Simulation summary

- Al2As2Ga3Sb3 [R3m, rhombohedral]: LDA theoretical band gap 0.0 eV
- Al3GaO6 [R3, rhombohedral]: PBE0@PBE theoretical band gap 7.1 eV; vs measured: Al3GaO6 (alloy, R-3c): band gap = 7.88 eV (film, XPS energy-loss onset)
- SnGe3SSe3 [Pm], +3% uniaxial strain along [001], other dimensions held: rev-vdW-DF2 theoretical band gap 0.5 eV
- 1T-tin diselenide [P-3m1, trigonal], -1.5% uniaxial strain along [0001]: HSE06 theoretical band gap 0.8 eV; vs measured: unstrained SnSe2 (1T layered hexagonal (trigonal), P-3m1): band gap = 1.0 eV (optical absorption)
- CaLiP [P-62m, hexagonal]: AM05 theoretical band gap 1.3 eV
- K8S3Se [Pm-3m, cubic]: HSE06@PBE theoretical band gap 3.1 eV
- hexagonal lanthanum oxide: HSE06@PBE theoretical band gap 5.7 eV; vs measured: band gap = 6.0 eV
- GeIn3SbSe7 [P3m1, trigonal], -2.25% biaxial strain in the (0001) plane: PBE0 theoretical band gap 1.1 eV
- CoFeMn2 [Pmmm, orthorhombic]: GGA-PBE theoretical band gap 0.0 eV
- β-MoSi2 [P6222]: GGA-PBE (remark: doubtful: the gap is so narrow that the bands may be crossed or inverted) theoretical band gap 0.1 eV
- AlCd [R-3m, rhombohedral]: GGA-PBE theoretical band gap 0.0 eV
- CoNiPt2Si4 [Pm, monoclinic], +1.5% biaxial strain in the (001) plane: GGA-PBE theoretical band gap 0.0 eV
- AlBNP [Pmc21, orthorhombic]: HSE06@PBE theoretical band gap 1.5 eV
- B4N3P [P-6m2, hexagonal]: HSE06 theoretical band gap 0.4 eV
- AlGa6InP8 [Pm, monoclinic]: HSE06@PBE theoretical band gap 2.1 eV
- AsIn6P5 [P3m1, trigonal]: PBE+D3 theoretical band gap 0.2 eV